With HSE06, we obtain for Ba1 S6 Sn5 (P21, monoclinic) a calculated energy band gap of 1.73 eV. Calculations on O6 Pb1 Ta1 Tl1 Zr1 (Pmn21, orthorhombic) with HSE06 yield a calculated energy band gap of 3.38 eV. Calculations on Ca3 S5 Sc2 (R-3m, rhombohedral) with r2SCAN+rVV10 yield a calculated energy band gap of 0.00 eV. Calculations on cadmium chloride (R-3m, rhombohedral) with HSE06+D3 yield a calculated energy band gap of 4.92 eV. In the lab, CdCl2 (R-3m) shows a band gap of 6.4 eV (single crystal, near-normal-incidence reflectance). Calculations on Li2ZnAl2(CN2)5 (C2221) with B3LYP yield a calculated energy band gap of 4.08 eV. Calculations on Al2 Mg1 P4 Si1 (Pmn21, orthorhombic) with HSE06 yield a calculated energy band gap of 2.43 eV. Calculations on BaNb2Si4O14 (Cmm2) with HSE06 yield a calculated energy band gap of 5.18 eV. Calculations on Br4 Ca5 Sn1 (I4/m, tetragonal) with r²SCAN yield a calculated energy band gap of 0.00 eV. With an optimally tuned hybrid with spin-orbit coupling, we obtain for Be2 Se1 Te1 (I-42d, tetragonal) a calculated energy band gap of 3.26 eV. Calculations on Be2 S1 Se1 (I-42d, tetragonal) with r2SCAN+rVV10 yield a calculated energy band gap of 3.20 eV. Calculations on orthorhombic Y2TiO5 (Pnma) with HSE06 yield a calculated energy band gap of 5.20 eV. Calculations on Al2 Co2 Ge1 O8 (C2/m, monoclinic) with r2SCAN+U yield a calculated energy band gap of 2.50 eV.